DFT results

formula, symmetry, system, functional, remark, result, observed
Gd4AgCoO8, #65, -, PBE+U, -, lattice parameter a 5.513 Å; b lattice parameter 12.38 Å; unit-cell parameter c 5.588 Å, -
Sn3PO4F3, #146, +1% (0001) biaxial strain, PET-OMat-S (machine-learned potential), -, volume 19.2 Å³ per atom, unstrained Sn3PO4F3 (R3): volume = 17.34 Å³/atom (diffraction)
AgPd2Au, Cmmm, -, DFT-PBE, -, volume 16.7 Å³ per atom, -
Hf5Nb3, #6, at p = 15 GPa, WC, -, density of states within about 0.2 eV of the Fermi energy 1.033 states/eV per atom, -
Al2Au, #140, using the Al2Cu cell parameters, DFT-PBEsol, -, density of states within about 0.4 eV of the Fermi energy 0.278 states/eV per atom, -
MoCr2Sn6, #21, -, DFT (r2SCAN), not the ground state; doubtful, net magnetization 0.70 μ_B/atom, -
La7Co4C9, #12, -, DFT-PBE, -, lattice parameter a 11.72 Å; b lattice parameter 5.409 Å; unit-cell parameter c 11.50 Å; conventional unit cell angle β 112.1 °, -
SnGeO4, Cmmm, +1.5% uniaxial strain along [100], PET-MAD-S 1.6 (machine-learned potential), -, strain energy 2.593 meV per atom; uniaxial stress (tension positive) 5.203 GPa, -
BaMoP2O8, P-3m1, -, DFT-PBEsol, -, bulk modulus K 75 GPa, -
cubic CsPbF3, #221, -, vdW-DF-cx, -, formation energy per atom -2.71 eV atom⁻¹, -
CdGeP2, I-42d, on the lattice of ZnGeP2, DFT (LDA), -, theoretical smallest valence-to-conduction band gap at the same k-point 1.351 eV, "unstrained CdGeP2 (chalcopyrite, I-42d): band gap = 1.8 eV (298 K)"
ordered W0.5Mo0.5S2, -, freestanding sheet, DFT-PBE, -, valence band maximum below the vacuum level 5.84 eV, -
Ga4AsN3, #8, -, DFT-PBEsol, -, theoretical band gap Eg 0.00 eV, -
MnPtNi6, #225, "+2.25% [001] uniaxial strain, lateral dimensions fixed", PET-OMat-S (machine-learned potential), -, strain energy 4.797 meV per atom; uniaxial stress (tension positive) 5.682 GPa, -
FeSi-type RuSi, P213, -, hybrid DFT (HSE06), "doubtful: the step to a band edge, which was taken from another method's bands, may not hold here", theoretical band gap Eg 0.59 eV, band gap = 0.31 eV (activated resistivity)
L11 PtCu, -, at p = 12 GPa, WC, -, volume 12.9 Å³ per atom, -
α-cristobalite-like CO2, P41212, -, DFT (LDA), -, formation energy per atom -1.21 eV atom⁻¹, -
CrTaSe4, -, "freestanding sheet, uniaxially strained by +1.6% along a shortest lattice vector, transverse dimensions unchanged", DFT-PBEsol, -, net magnetization 0.43 μ_B/atom, -
ordered GaTe0.25Se0.75, #10, -, PBE0@PBE, -, theoretical smallest valence-to-conduction band gap at the same k-point 2.082 eV, -
ordered In0.5Al0.5N, #160, -, DFT-PBEsol, -, theoretical band gap Eg 0.44 eV, "In0.5Al0.5N (alloy, wurtzite, P63mc): optical gap = 2.56 eV (film, sputtered on sapphire, degenerate n-type 10^20-10^21 cm-3, Burstein-Moss shifted)"
ordered Hf0.5Ti0.5S2, #10, at p = 2 GPa, PBE+D3(BJ), -, lattice parameter a 5.477 Å; b lattice parameter 3.461 Å; unit-cell parameter c 5.986 Å; crystallographic density Dx 5.189 g/cm^3; average nearest-neighbor distance ⟨dNN⟩ 2.437 Å; shortest Ti nearest-neighbour distance 2.422 Å, -
HgSnSe3, #156, under uniaxial strain of +3.6% in the [11-20] direction, r²SCAN+D3(BJ), -, density of states within about 0.2 eV of the Fermi energy 0.443 states/eV per atom, -
BeCuO2, I-42d, -, MACE-MPA-0 (machine-learned potential), without LO-TO splitting, highest Γ-point phonon frequency 647 cm^-1, -
Ga2AlP3, I-4m2, -, RPBE, -, volume 21.7 Å³ per atom, -